Calculated properties

- hexagonal strontium copper phosphide SrCuP [P6₃/mmc, No. 194], on the lattice of BaCuP: PBEsol lowest optical phonon at the zone centre (negative if imaginary) 73.85 cm⁻¹
- Sc2HfAg [P4/mmm]: OFR2 calculated band gap 0.00 eV
- Nb4InAlC2 [P-6m2]: BEEF-vdW density of states within about 0.2 eV of the Fermi level 0.457 states/eV per atom
- monoclinic Sb₂Te₃ [Cm, No. 8]: rVV10 volume 34.6 Å³ per atom [experiment: Sb2Te3 (R-3m): volume 31.97 Å³/atom (302 K, diffraction)]
- Ag4BC [P4/mmm]: PBEsol (remark: doubtful: the cell and its end members may not have kept one structure) energy of mixing from Ag2B and Ag2C in the Fm-3m structure -3.132 meV/atom
- orthorhombic PtRh₂Cu intermetallic [Cmmm, No. 65]: HSE06 density of states within about 0.2 eV of the Fermi level 0.867 states/eV per atom, mean Fermi velocity 4.544 10⁵ m/s
- orthorhombic tantalum tungsten boride TaWB [Cmcm, No. 63]: optB86b-vdW volume 12.8 Å³ per atom
- B19 TiPd [Pmma]: PBEsol lowest optical phonon at the zone centre (negative if imaginary) 78.42 cm⁻¹
- wurtzite CdSe [P63mc], -1% biaxial strain in the (10-10) plane: r2SCAN0 calculated smallest direct gap 2.491 eV [experiment: unstrained CdSe (P63mc): band gap 1.74 eV (300 K)]
- AsTe2 [P21]: r2SCAN+D3(BJ) highest zone-centre vibration of the computed cell 218.2 cm⁻¹
- tetragonal ordered AgI₀.₅Cl₀.₅ [P4/mmm, No. 123]: r2SCAN (remark: doubtful: the cell and its end members may not have kept one structure) energy of mixing from AgCl and AgI in the Fm-3m structure 23.79 meV/atom
- trigonal Sr₂CN₂F₂ [P-3m1, No. 164]: r2SCAN (remark: doubtful: two programs disagree under PBEsol) mean lattice thermal conductivity at 300 K 5.604 W/(m K), lattice thermal conductivity along the c axis at 300 K 3.703 W/(m K), mean lattice thermal conductivity at 300 K with a single isotope of each element 5.615 W/(m K)
- BiCuSeO [P4/nmm], at 12 GPa: PBEsol calculated smallest direct gap 0.831 eV
- tetragonal yttrium ruthenium gallium carbide YRu₂Ga₂C [P4/mmm, No. 123], on the lattice of YFe2Ga2C: optB88-vdW+SOC density of states within about 0.2 eV of the Fermi level 0.495 states/eV per atom
- tetragonal NiAgCu₂ intermetallic [I-4m2, No. 119]: vdW-DF density of states within about 0.2 eV of the Fermi level 0.516 states/eV per atom, mean Fermi velocity 5.162 10⁵ m/s
- rhombohedral Ga₂NP [R3m, No. 160]: r2SCAN+SOC volume 15.6 Å³ per atom
- Co4Ni5 [I4/mmm]: r2SCAN volume 10.6 Å³ per atom
- Mo3B4 [Immm], on the lattice of Ta3B4: r2SCAN mean distance to the nearest neighbour 2.064 Å, mean distance from the Mo site to its first shell of neighbours 2.420 Å
- trigonal TeSbBr [P3m1, No. 156]: rev-vdW-DF2 formation energy -0.49 eV per atom
- half-Heusler PtHfGe [F-43m, No. 216], +2.4% uniaxial strain along [001]: optB88-vdW (remark: without LO-TO splitting) highest zone-center phonon frequency 181 cm⁻¹
- cubic Ni₃In intermetallic [Pm-3m, No. 221], -1.2% uniaxial strain along [001]: MACE-MPA-0 (machine-learned potential) lowest optical phonon at the zone centre (negative if imaginary) 118.4 cm⁻¹
- tetragonal beryllium cadmium sulfide Be₄CdS₅ [I-4m2, No. 119]: r2SCAN (remark: doubtful) hole mass (harmonic mean over directions) 0.664 m_e
- antiperovskite Mn₄N [Pm-3m, No. 221], at 6 GPa: AM05 density of states within about 0.2 eV of the Fermi level 0.960 states/eV per atom, spin polarisation near the Fermi level 59.28 %, largest spin moment on one atom 2.872 μB [experiment: Mn4N (ε, Pm-3m) at ambient pressure: ordered moment 3.53 μB (for Mn, 300 K, corner site Mn I (0,0,0), neutron diffraction)]
- orthorhombic tantalum tungsten molybdenum arsenide TaW₂MoAs₄ [Amm2, No. 38], on the lattice of TaW2MoP4: PBEsol resistivity at 300 K 18.2 μΩ cm